HSE12s gives tetragonal Cd$_4$MgAgLa (P4/mmm) an elastic stiffness constant C$_{33}$ of 65.29 GPa, an elastic stiffness constant C$_{44}$ of 16.10 GPa, a ν$_H$ of 0.339, a v$_L$ (polycrystal) of 3.216 km s⁻¹, a polycrystalline transverse sound velocity of 1.588 km s⁻¹ and a Debye temperature Θ$_D$ from the average sound velocity of 179.7 K. PBEsol gives tetragonal GaInN$_2$ (P$\bar{4}$m2) an average volume per atom of 13 Å³/atom. SOGGA predicts that monoclinic Mg$_2$Ca$_2$Sr$_2$Sb$_3$As (Cm) has an enthalpy of formation of -0.9 eV/atom. r2SCAN gives trigonal Cu$_2$Ag$_2$LaMg (P$\bar{3}$m1) an average volume per atom of 20 Å³/atom. TASK predicts that C15 Cr$_2$Nb (Fd$\bar{3}$m) (-2.4% [110] uniaxial strain) has a D(E) averaged from about 0.2 eV below to about 0.2 eV above E$_F$ of 0.928 states/eV per atom. r2SCAN gives GdSnC (P4/nmm) a D(E) averaged from about 0.2 eV below to about 0.2 eV above E$_F$ of 0.615 states/eV per atom and a largest local spin magnetic moment μ$_{spin}$ of 6.912 μB. PBEsol gives monoclinic Hg$_2$Cd$_3$Se$_3$Te$_2$ (Cm) an average volume per atom of 31 Å³/atom. r2SCAN predicts that tetragonal TlCu$_2$BSe$_4$ (I$\bar{4}$) has a theoretical density of 6.479 g/cc, a ⟨d$_{NN}$⟩ of 2.252 Å, a lattice parameter along the a axis of 5.536 Å, a c lattice constant of 11.01 Å, an average bond length from B to its 4 closest atoms of 2.094 Å and an average bond length from Tl to its 4 closest atoms of 2.677 Å. AM05 gives cubic SnIrHfLi (F$\bar{4}$3m) a directionally averaged hole effective mass (harmonic mean) of 0.633 m0, a G$_{VRH}$ of 84.15 GPa, a polycrystalline Young's modulus (Hill) of 214.6 GPa, an elastic stiffness constant C$_{11}$ of 231.7 GPa and an elastic stiffness constant C$_{12}$ of 122.6 GPa. r2SCAN predicts that tetragonal ZnBa$_2$O$_2$ClBr (I4mm) has a theoretical density of 5.386 g/cc, a ⟨d$_{NN}$⟩ of 2.546 Å, a lattice parameter along the a axis of 4.222 Å, a c lattice constant of 16.86 Å and an average Ba-site bond length (4 nearest neighbors) of 2.748 Å. PBEsol gives tetragonal Al$_2$MgGeN$_4$ (I$\bar{4}$2m) an elastic stiffness constant C$_{33}$ of 234.3 GPa, an elastic stiffness constant C$_{44}$ of 155.8 GPa, a ν$_H$ of 0.267, a v$_L$ (polycrystal) of 8.980 km s⁻¹, a polycrystalline transverse sound velocity of 5.065 km s⁻¹ and a Debye temperature Θ$_D$ from the average sound velocity of 752.2 K. HISS predicts that HfTi3C4 (Cmmm) has a D(E) averaged from about 0.2 eV below to about 0.2 eV above E$_F$ of 0.083 states/eV per atom. r²SCAN+rVV10 predicts that orthorhombic Ga$_3$AlPBi$_2$As (Pmm2) (remark: doubtful: it includes the strain energy of another functional's geometry) has an enthalpy of formation of -0.2 eV/atom. PBEsol gives trigonal Zn$_2$CdS$_2$Te (P3m1) a G$_{VRH}$ of 23.70 GPa, a polycrystalline Young's modulus (Hill) of 62.88 GPa, an elastic stiffness constant C$_{11}$ of 96.77 GPa, an elastic stiffness constant C$_{12}$ of 42.76 GPa and an elastic stiffness constant C$_{13}$ of 39.01 GPa. r2SCAN predicts that AlNbO4 (P2/c) has a highest Γ-point phonon frequency of the simulation cell of 847.5 1/cm. WC gives monoclinic CdCu$_2$SiS$_2$Te$_2$ (C2) a directionally averaged hole effective mass (harmonic mean) of 0.228 m0. r2SCAN gives tetragonal bismuth arsenate (BiAsO$_4$) (I4$_1$/a) (-0.5% equibiaxial strain in (110)) an average volume per atom of 13 Å³/atom. Experiment gives unstrained BiAsO4 (I41/a) a volume of 12.58 Å³/atom (diffraction). rVV10 predicts that triclinic SnGe$_3$O$_4$ (P1) has an average volume per atom of 18 Å³/atom. LDA predicts that NiAuIn2 (R3m) has a D(E) averaged from about 0.2 eV below to about 0.2 eV above E$_F$ of 0.501 states/eV per atom and an average v$_F$ of 6.115 10⁵ m/s. SevenNet-l3i5+D3(BJ) (machine-learned potential) gives monoclinic yttrium niobate (YNbO$_4$) (P2/c) an enthalpy of formation of -3.1 eV/atom. r2SCAN gives monoclinic Mg$_2$Ca$_4$SSe$_5$ (C2/m) a directionally averaged hole effective mass (harmonic mean) of 0.467 m0, a highest Γ-point phonon frequency of the simulation cell of 281.8 1/cm and a Mg$_6$SSe$_5$–Ca$_6$SSe$_5$ mixing energy (C2/m endmembers as reference) of 31.46 meV/atom. PBEsol predicts that RbIBrCl (R3m) has a calculated electronic band gap of 1.9 eV. PET-MAD-S 1.6+D3(BJ) (machine-learned potential) predicts that Cu2BeSiS3Se (Cm) has a G$_{VRH}$ of 41.19 GPa, a polycrystalline Young's modulus (Hill) of 107.0 GPa, a ν$_H$ of 0.299, a v$_L$ (polycrystal) of 5.884 km s⁻¹, a polycrystalline transverse sound velocity of 3.151 km s⁻¹ and a Debye temperature Θ$_D$ from the average sound velocity of 407.6 K. r²SCAN+D3(BJ) predicts that TiNbSe4 (P2/m) has a shortest Ti nearest-neighbour distance of 2.550 Å and a longest Ti–neighbour distance in the first coordination sphere of 2.563 Å. PET-OMat-S (machine-learned potential) gives rhombohedral Al$_4$In$_3$P$_6$As (R3m) a G$_{VRH}$ of 37.45 GPa, a polycrystalline Young's modulus (Hill) of 95.15 GPa, an elastic stiffness constant C$_{11}$ of 124.8 GPa, an elastic stiffness constant C$_{12}$ of 44.49 GPa, an elastic stiffness constant C$_{13}$ of 36.23 GPa and an elastic stiffness constant C$_{33}$ of 138.4 GPa. rVV10 gives orthorhombic Mg$_2$GeZnO$_4$ (Pmm2) a theoretical density of 4.483 g/cc, a ⟨d$_{NN}$⟩ of 2.067 Å, a lattice parameter along the a axis of 4.237 Å, a lattice constant b of 6.645 Å, a c lattice constant of 3.297 Å and an average Ge-site bond length (4 nearest neighbors) of 2.161 Å. HSE06 gives rhombohedral BaSb$_2$Al$_2$O$_7$ (R32) (+2.4% strain along the [11$\bar{2}$0] axis, no transverse cell relaxation) a calculated electronic band gap of 4.5 eV. AM05 predicts that trigonal Ni$_2$CaAs$_2$ (P$\bar{3}$m1) has an enthalpy of formation of -0.6 eV/atom. r²SCAN+D3(BJ)-ATM predicts that tetragonal ThHfCl$_8$ (I$\bar{4}$m2) (+1.5% equibiaxial strain in (110)) (remark: without LO-TO splitting) has a highest phonon wavenumber at q = 0 (without LO–TO splitting) of 350 1/cm. HSE06 predicts that AgInTe2O8 (C2/m) has an enthalpy of formation of -0.8 eV/atom. HSE06 gives rhombohedral Zn$_2$PdBa (R$\bar{3}$m) (remark: without LO-TO splitting) a highest phonon wavenumber at q = 0 (without LO–TO splitting) of 164 1/cm. LDA predicts that orthorhombic TaNbB$_2$ (Pmc2$_1$) has a D(E) averaged from about 0.2 eV below to about 0.2 eV above E$_F$ of 0.205 states/eV per atom.